Simulation summary

r2SCAN meta-GGA gives VCo4Be5 (space group P4/mmm) a volume of 9.0 Å³ per atom.

optB86b-vdW gives ZnThSnBr8 (space group P222) a volume of 30.4 Å³ per atom.

r2SCAN meta-GGA gives LiPtSb (space group F-43m) a volume of 19.3 Å³ per atom.

r2SCAN meta-GGA gives NpNi2Si2 (space group I4/mmm) a volume of 15.1 Å³ per atom.

r²SCAN+U gives CdZn2V6O12 (space group C2/c) a volume of 11.0 Å³ per atom.

r²SCAN+rVV10 predicts that CdSi4P4Cl2 (space group P-3m1) has a volume of 21.5 Å³ per atom.

r²SCAN+rVV10 gives VHTe2 (space group P63/mmc) a volume of 19.1 Å³ per atom.

DFT (PBE) gives LuNi4B (space group P6/mmm) a volume of 12.2 Å³ per atom.

DFT (PBE) predicts that SrZn2P2 (space group P-3m1) has a volume of 20.8 Å³ per atom.

r2SCAN meta-GGA gives ThCoH4 (space group P21/m) a volume of 9.3 Å³ per atom.

r²SCAN+U gives CdMn2O3 (space group Imm2) a volume of 14.2 Å³ per atom.

r²SCAN+D4 gives HgPt2O4 (space group I41/a) (no spin) a volume of 12.5 Å³ per atom.

r²SCAN+U predicts that NaNiGaF6 (space group P312) has a volume of 12.4 Å³ per atom.

r²SCAN+U+rVV10 predicts that Mn2ZrW2I14 (space group C2) has a volume of 36.9 Å³ per atom.

DFT (PBE) gives YV4Fe8 (space group I4/mmm) a volume of 13.0 Å³ per atom.

r²SCAN+rVV10 gives HgBrCl (space group Cmc21) a volume of 29.5 Å³ per atom.

r2SCAN meta-GGA gives CaTi2O5 (space group P-1) a volume of 11.4 Å³ per atom.

r²SCAN+rVV10 gives RbBe2CN3 (space group Pmma) a volume of 13.8 Å³ per atom.

r2SCAN meta-GGA predicts that CuZn (space group I41/amd) has a volume of 12.5 Å³ per atom. Experimentally, CuZn (Pm-3m) has a volume of 12.77 Å³/atom (diffraction).

r2SCAN meta-GGA predicts that Y3Mn2CoSi3 (space group P4/nmm) has a volume of 18.7 Å³ per atom.

r2SCAN meta-GGA predicts that barium metavanadate (BaV2O6) (space group C222) has a volume of 15.8 Å³ per atom.

r2SCAN meta-GGA gives ScInF6 (space group R-3) a volume of 15.2 Å³ per atom.

DFT (PBE) predicts that BaLaDyMgSe2S3 (space group Cmc21) has a volume of 26.0 Å³ per atom.

DFT (PBE) gives titanium diberyllide (TiBe2) (space group P6/mmm) a volume of 11.4 Å³ per atom.

r²SCAN+rVV10 predicts that Bi2ThO4F2 (space group I4/mmm) has a volume of 14.6 Å³ per atom.

r2SCAN meta-GGA predicts that CsPaF6 (space group R-3) has a volume of 19.3 Å³ per atom.

DFT (PBE) gives Nb3Ni9Al4 (space group Pm-3m) a volume of 13.0 Å³ per atom.

r2SCAN meta-GGA predicts that Ca2TiO4 (space group Fd-3m) has a volume of 13.4 Å³ per atom.

r²SCAN+rVV10 gives Pd3Se3SCl2 (space group Cm) a volume of 21.2 Å³ per atom.

r2SCAN meta-GGA predicts that AgFe3Se5 (space group C2221) has a volume of 24.3 Å³ per atom.

r²SCAN+rVV10 gives BaGdTe2I (space group Pnma) a volume of 38.9 Å³ per atom.

r2SCAN meta-GGA predicts that Rb2Ba4Si2O9 (space group I4/m) has a volume of 17.9 Å³ per atom.